With r2SCAN with the gap of HSE06, with independent particles, we obtain for Ca$_2$PbO$_4$ (calcium orthoplumbate) (Pbam, No. 55) an imaginary refractive index k of the film at 193 nm of 0.42 and a 193 nm refractive index (RI) of the film of 2.21. With r2SCAN+D4, we obtain for rhombohedral antimony a bulk elastic modulus of 38 GPa. When it is measured, the bulk modulus is 36.9 GPa (piston displacement). Calculations on ZrRuSi (P-62m) with G0W0@r2SCAN yield a G0W0 electron lifetime at 2 eV of 7.6 fs, an electron inelastic mean free path λ at 2 eV in the G0W0 approximation of 1.8 nm, an electron inelastic mean free path λ at 5 eV in the G0W0 approximation of 0.7 nm, a hot-hole lifetime at 2 eV (G0W0) of 8.1 fs and a G0W0 hole inelastic mean free path at 2 eV of 1.6 nm. With r2SCAN, we obtain for Lu$_2$CoGe$_6$ (C2/m, No. 12) a net magnetization of 0.0 Bohr magnetons per atom. With r2SCAN, we obtain for Sr$_4$(CN$_2$)N$_2$ (Pnma, No. 62) a heat of formation of -0.8 eV per atom. Calculations on Na$_6$SnBr$_8$ (Fm-3m, No. 225) with HSE06 yield a frequency of the highest optical mode at Γ calculated with the HSE06 hybrid functional, neglecting LO–TO splitting of 188 1/cm, a maximum IR mode intensity calculated with HSE06 of 1328 km/mol per formula unit, a volume-normalised total infrared band strength at the HSE06 level of 3.98 km/mol per Å³, a fraction of the total IR intensity in the strongest line (HSE06) of 76 % and a position of the strongest IR peak (HSE06) of 119 1/cm. With r2SCAN+U, we obtain for beta-aluminium titanate a ρ$_{calc}$ of 3.71 g/cm³ and a ΔE vs. competing phases of 23 meV/atom. In the lab, it shows a density of 3.67 g/cm³ (orthorhombic, 298 K). With r2SCAN+rVV10, we obtain for the (10-13) surface of Ca(OH)Cl (P63mc) a surface energy of 0.6 J/m². Calculations on Hf$_2$Mn$_3$Ni (P6$_3$/mmc, No. 194) with r2SCAN yield a maximum local moment m$_{max}$ of 3.16 μB, a magnetization of 0.99 T, a magnitude of the spin polarisation P at the Fermi energy of 53 % and a ferromagnetic stabilization energy relative to the lowest competing magnetic order of 13 meV per magnetic atom. With HSE06, we obtain for CN (Pnnm, No. 58) a computed band gap of 5.4 eV. With HSEsol, we obtain for Tl$_3$TaSe$_4$ (thallium tantalum selenide) (I-43m, No. 217) a computed smallest valence-to-conduction band separation at the same k-point of 2.70 eV, a computed fundamental gap including spin–orbit effects of 2.27 eV, a ρ$_{calc}$ of 7.66 g/cm³ and a ΔE vs. competing phases of -26 meV/atom. With PBE0, we obtain for Na2AlSn(PO4)3 (Cc) (remark: without LO-TO splitting) a top zone-centre optical mode of 1256 1/cm. Calculations on langasite-type CNGS with G0W0@r2SCAN, with spin-orbit coupling where it matters, averaged at 300 K, over all directions yield an avg. m$_h$* at the G0W0 level of 2.28 m₀. Calculations on Ge$_2$Te$_3$ (P-31m, No. 162) (temperature: 300, mass of: Ge, mass: 12.0) with Boltzmann equation in r2SCAN+rVV10, with Ge's mass set to 12 yield a mean fractional linewidth ⟨Γ/ω⟩ at T = 300 K from the phonon BTE (r2SCAN, one element assigned a different mass) of 3.42 %, a share of κ$_{lat}$ due to interband phonon tunnelling at 300 K (r2SCAN, Boltzmann equation, mass substitution on one element) of 5.34 %, a four-phonon contribution to the total scattering rate of heat-carrying phonons at 300 K with one element's mass modified (BTE, r2SCAN) of 7.1 % and a mean free path Λ$_{50}$ at which the normalized cumulative κ$_{lat}$ reaches 0.5 (r²SCAN BTE, one element's mass modified, T = 300 K) of 37.4 nm. With r2SCAN+rVV10, we obtain for CuMg$_2$InS$_4$ (Pmn2$_1$, No. 31) a net magnetization of 0.0 Bohr magnetons per atom. Calculations on Sc$_3$GaC (Pm-3m, No. 221) with r2SCAN+rVV10 yield a bulk elastic modulus of 109 GPa. With Boltzmann equation in PET-OMat, on a structure that the potential relaxed and DFT didn't, we obtain for orthorhombic vanadium(III) phosphate (Cmcm, No. 63) (temperature: 600) (remark: without scattering by spins) a MLIP-based phonon thermal conductivity in the b direction at 600 K from Boltzmann transport theory of 7.08 W/(m K) and a lattice contribution to the c-axis thermal conductivity at 600 K from Boltzmann transport theory with a machine learning potential (MLP) of 6.97 W/(m K). Calculations on a (100)-oriented B19 WIr surface with r2SCAN yield a work function Φ of 5.0 eV. Calculations on Y$_2$CoSi$_2$ (C2/m, No. 12) with r2SCAN yield a spectral width of the hyperbolic region of 0.00 eV, a CIELAB chroma of 4, a L* of 73, a color coordinate a* of 1, a CIE b* of 4 and a minimum ħω_p over polarizations of 1.97 eV. With Boltzmann equation in the hybrid HSE06+D3, we obtain for As$_2$Te$_2$Se (R-3m, No. 166) (temperature: 300) an average κ$_L$ at 300 K (HSE06, BTE) of 1.77 W/(m K), a smallest principal value of the HSE06 BTE lattice thermal conductivity tensor at 300 K of 0.80 W/(m K), a lattice thermal conductivity anisotropy ratio κ$_{max}$/κ$_{min}$ at 300 K (BTE, HSE06) of 2.83, a mean frequency-normalised phonon linewidth at 300 K from HSE06 Boltzmann transport of 6.13 % and a HSE06 BTE fraction of phonon thermal conductivity arising from intermode tunneling at 300 K of 17.66 %. With r2SCAN, we obtain for In$_3$GeO$_6$ (R-3, No. 148) a bulk resistivity at room temperature of 22 μΩ·cm. With r2SCAN+D4, we obtain for alpha-germanium monotelluride a volume of 28 Å³/atom. As measured, GeTe (Fm-3m) has a volume of 27.16 Å³/atom (diffraction). With r2SCANh, we obtain for NaAgGa$_2$O$_4$ (I-4, No. 82) an ε$_{inf}$ of 3.42, a wavenumber of the lowest optical phonon at the Γ point of 73 1/cm and a max. Gamma-point phonon frequency (incl. LO/TO splitting) of 759 1/cm. With r2SCAN, we obtain for BaCu$_2$Ga (R-3m, No. 166) a heat of formation of -0.3 eV per atom. Calculations on AgInSeS (I2$_1$2$_1$2$_1$, No. 24) with HSE06 yield a lattice thermal conductivity along the most conductive direction at 300 K from the Boltzmann transport equation with HSE06 of 1.48 W/(m K). With r2SCAN, we obtain for orthorhombic strontium digermanide a bulk elastic modulus of 36 GPa. Calculations on orthorhombic indium monosulfide with G0W0@r2SCAN (with r2SCAN's spin-orbit coupling added) yield a computed lowest direct energy gap at the G0W0 level including spin–orbit interaction of 2.52 eV and a computed difference between the direct and fundamental band gaps (G0W0+SOC) of 0.55 eV. Calculations on Nd$_2$O$_2$Te (neodymium oxytelluride) (I4/mmm, No. 139) with HSE06 yield an ε(0) of 20. Calculations on CoSn$_2$ (cobalt distannide) (I4/mcm, No. 140) with r2SCAN+rVV10 yield a heat of formation of 0.1 eV per atom. With HSE06, we obtain for Mg$_2$HgZn$_2$Se$_5$ (I-4m2, No. 119) a computed smallest valence-to-conduction band separation at the same k-point of 1.92 eV. With G0W0@r2SCAN, we obtain for beta-lithium aluminide a G0W0 electron lifetime at 2 eV of 7.8 fs, an electron inelastic mean free path λ at 2 eV in the G0W0 approximation of 9.3 nm, an electron inelastic mean free path λ at 5 eV in the G0W0 approximation of 2.3 nm, a hot-hole lifetime at 2 eV (G0W0) of 11.9 fs and a G0W0 hole inelastic mean free path at 2 eV of 10.8 nm. Calculations on Tb$_2$PtAl$_4$Ge$_2$ (I4/mmm, No. 139) with PBEsol yield a ρ(300 K) for 8 nm × 8 nm wire of 33.5 μΩ·cm.